DFT results

W2IrNi (Pmm2), under uniaxial strain of -3% in the [100] direction; PET-OMat-S (machine-learned potential); average volume per atom: 14.2 A^3/atom
α-WO3 (P4/nmm); r2SCAN0; average volume per atom: 13.7 A^3/atom; vs experiment: volume = 13.83 Å³/atom (diffraction)
chalcopyrite CdSnAs2; LDA; average volume per atom: 27.3 A^3/atom
PdNiSn4 (P4/mmm); r2SCAN; average volume per atom: 21.4 A^3/atom
LaAgAlSi2 (I4mm); HSE06; average volume per atom: 20.0 A^3/atom
Sr2MnO4 (I4/mmm); HSE06 (remark: not the ground state); average volume per atom: 12.7 A^3/atom; vs experiment: volume = 12.80 Å³/atom (diffraction)
ZnIn3AsS4 (P1); HSE06; average volume per atom: 26.1 A^3/atom
ZnYSn2 (P4/mmm); r2SCAN; average volume per atom: 23.2 A^3/atom